compound & symmetry & case & lab value & method & remark & ω_max(Γ) [1/cm] \\
\hline
trigonal Cd3 S2 Te4 Zn3 & P3m1 & strained +3.38% in shear between [1-100] and [0001] & - & PET-OMAD-S (machine-learned potential) & without LO-TO splitting & 301 \\
orthorhombic Ba1 Hg1 Se2 & Amm2 & ε = +2% along [100], all other strain components zero & - & DFT-PBEsol & without LO-TO splitting & 232 \\
trigonal Br6 Cd1 Cs1 Y1 & P312 & - & - & PET-OMAD-S+D3(BJ) (machine-learned potential) & doubtful: it relaxed to a cell whose proportions differ from the given one's by over 8%; without LO-TO splitting & 208 \\
rhombohedral Bi2 Hf1 O6 Sr1 & R3 & - & - & MACE-MPA-0 (machine-learned potential) & without LO-TO splitting & 586 \\
rock salt HfC & Fm-3m & biaxially strained by +3% in the (111) plane & - & HISS+SOC & without LO-TO splitting & 378 \\
orthorhombic Al2 La2 O2 S1 Se3 & Pmc2_1 & at the lattice parameters of La2Ga2O2Se3S & - & DFT-HSE06 & without LO-TO splitting & 792 \\
tetragonal Bi1 O8 V2 Y1 & I-4m2 & - & - & DFT-PBEsol & without LO-TO splitting & 878 \\
tetragonal Cd1 Mg1 O4 Zn2 & I-42m & - & - & DFT-PBEsol & without LO-TO splitting & 540 \\
trigonal Ni2 Pt7 & P-31m & (11-20) biaxial strain, ε∥ = +2.4%, ε⊥ = 0 & - & DFT-r2SCAN & without LO-TO splitting & 176 \\
tetragonal As4 Ge2 Mg1 Zn1 & I-4 & - & - & DFT-r2SCAN & without LO-TO splitting & 311 \\
tetragonal Mg2 Si2 Y1 & P4/mmm & (001) biaxial strain, ε∥ = +1.6%, ε⊥ = 0 & - & DFT-HSE06 & without LO-TO splitting & 475 \\
wurtzite BeO & - & strained +4.5% in shear between [1-100] and [11-20] & unstrained BeO (bromellite, P63mc): highest zone-centre phonon 1097 cm⁻¹ (Raman) & PBEsol+D3(BJ) & without LO-TO splitting & 885 \\
tetragonal Mn2 Zr1 & I4/mmm & - & - & DFT-PBEsol & without LO-TO splitting & 323 \\
monoclinic Cu1 Ga1 Hg1 Te3 & Cm & - & - & PET-OMAD-S (machine-learned potential) & without LO-TO splitting & 207 \\
cubic Hg3 Pb1 Te4 & P-43m & - & - & DFT (LDA) & without LO-TO splitting & 128 \\
CoZnSi & P21/m & on the lattice of CoAlSi & - & DFT-r2SCAN & without LO-TO splitting & 448 \\
monoclinic Cd1 In1 Ti10 & C2/m & - & - & PET-OMAD-S (machine-learned potential) & doubtful: it relaxed to a cell whose proportions differ from the given one's by over 8%; without LO-TO splitting & 258 \\
GeHfO3 & R3m & - & - & DFT-r2SCAN & without LO-TO splitting & 662 \\
orthorhombic Al1 As2 B2 P1 & Imm2 & - & - & PET-OMat-S (machine-learned potential) & without LO-TO splitting & 692 \\
trigonal As1 In6 P2 Sb3 & P3m1 & - & - & DFT (LDA) & without LO-TO splitting & 316 \\
orthorhombic Ca4 S1 Se3 & Cmmm & - & - & DFT-r2SCAN & without LO-TO splitting & 268 \\
monoclinic Bi5 Se12 Ti2 & C2/m & - & - & MACE-MPA-0 (machine-learned potential) & without LO-TO splitting & 232 \\
rhombohedral Hf3 S2 Se1 Te3 & R3 & biaxially strained by -2% in the (0001) plane & - & rVV10 & without LO-TO splitting & 278 \\
triclinic Li1 Se8 & P-1 & - & - & HSE06+D3(BJ) & without LO-TO splitting & 398 \\
orthorhombic Bi1 Cu1 O4 & Cmmm & biaxially strained by +1% in the (001) plane & - & DFT-PBEsol & without LO-TO splitting & 570 \\
trigonal Ba1 Cl1 Lu1 O6 & P312 & - & - & DFT-PBEsol & without LO-TO splitting & 659 \\
ScHf2Rh3 & P4/mmm & - & - & DFT-HSE06 & without LO-TO splitting & 244 \\
triclinic Br3 Cd1 Cl3 Rb1 Sb1 & P1 & +1.6% uniaxial deformation along [100] & - & DFT-r2SCAN & without LO-TO splitting & 226 \\
hexagonal Ba1 Te1 & P6_3/mmc & - & - & PET-OMAD-S (machine-learned potential) & without LO-TO splitting & 120 \\
rhombohedral F6 Pb1 Zn1 & R-3 & ε = +3% along [1-100], all other strain components zero & - & DFT-HSE06 & without LO-TO splitting & 582 \\
trigonal Mo1 S5 Se3 W3 & P3m1 & +0.8% uniaxial deformation along [11-20] & - & rVV10 & without LO-TO splitting & 434 \\
orthorhombic O2 Te1 & Fdd2 & biaxially strained by +3% in the (001) plane & unstrained O2 Te1 (alpha-O2 Te1 tetragonal, P41212): highest zone-centre phonon 784 cm⁻¹ (single crystal, polarized Raman) & DFT-r2SCAN & without LO-TO splitting & 758 \\